Q: What does PET-OMat-S (machine-learned potential) give for In3Ga (Cmmm) (P = 4 GPa)?
A: The volume is 23.3 Å3/atom.

Q: What does PET-OMAD-S (machine-learned potential) give for a two-dimensional (2D) nanosheet of tungsten ditelluride?
A: The lowest ω_opt(Γ) (< 0 if imaginary) is 119.0 cm^-1.

Q: What does PET-OMat-S (machine-learned potential) give for Co2Ni3Si10 (R-3m) (+0.5% uniaxial strain along [0001])?
A: The volume is 13.0 Å3/atom.

Q: What does PBE+D3(BJ) give for paraguanajuatite (bismuth selenide) (P = 1.5 GPa) (remark: without LO-TO splitting)?
A: The highest-frequency Γ mode without LO–TO splitting is 183 cm^-1.
In the lab, Bi2Se3 (rhombohedral, R-3m) at ambient pressure shows a highest zone-centre phonon of 174 cm⁻¹ (Raman spectroscopy).

Task: estimate the r2SCAN result for MgMn2V2O8 (Amm2).
Answer: net spin moment 0.00 μB per atom

Task: estimate the PBEsol result for willemite-II silicon nitride (I-43d) (uniaxial strain ∥ [001]: +0.8%) (remark: doubtful: the k-points may have missed a band edge, or a crossing of bands).
Answer: electron effective mass m* 0.72 mₑ
In the lab, Si3N4 (amorphous) shows an electron mass of 0.5 m_e (film, approximate value).

Q: What does GFN1-xTB (tight binding) give for SnSi5C4Ge2 (P3m1) ((10-10) biaxial strain, ε = +1%)?
A: The volume is 15.3 Å3/atom.

Q: What does PET-OMAD-S (machine-learned potential) give for NbVN2 (Pmm2)?
A: The volume is 9.6 Å3/atom.

Q: What does PBE give for HgZnSe2 (P3m1)?
A: The elastic stiffness constant C44 is 16.11 GPa, the Poisson's ratio from the Hill-averaged bulk and shear moduli is 0.333, the aggregate compressional wave velocity VP is 3.318 km s⁻¹, the transverse acoustic velocity vT in polycrystalline form is 1.659 km s⁻¹ and the θD from the mean sound velocity is 184.6 K.

Q: What does HSE06@PBE give for Ge5SiN8 (Pm) (uniaxial strain ∥ [001]: +2%, transverse dimensions constant)?
A: The calculated VBM–CBM gap is 3.45 eV.

Task: estimate the r2SCAN result for YMnSi (P4/nmm) (remark: doubtful: it includes the strain energy of another functional's geometry).
Answer: ΔEf -0.60 eV/atom

Q: What does LDA give for ZnC2Se2 (Pc) (P = 4 GPa)?
A: The calculated VBM–CBM gap is 0.00 eV.

Q: What does WC give for YbMn2Sb2 (P-3m1) ((0001) biaxial strain, ε = -1%) (remark: doubtful: the average over energy may be far from the value at the Fermi level itself, and can even change the other way)?
A: The D(E) averaged from about 0.2 eV below to about 0.2 eV above EF is 0.945 states/eV per atom.

Q: What does SevenNet-l3i5 (machine-learned potential) give for MnFePt6 (P4/mmm)?
A: The lowest ω_opt(Γ) (< 0 if imaginary) is 72.35 cm^-1.

Task: estimate the PBE result for strontium nickel tungstate (I4/m).
Answer: largest atomic spin magnetic moment 1.591 μB
In experiments on it, the ordered moment is 1.9 μB (tetragonal B-site ordered double perovskite, for Ni, 1.5 K, neutron powder diffraction).

Q: What does PBE+D4 give for MgZn3O4 (P3m1) ((0001) biaxial strain, ε = +1.5%)?
A: The electron effective mass m* is 0.20 mₑ.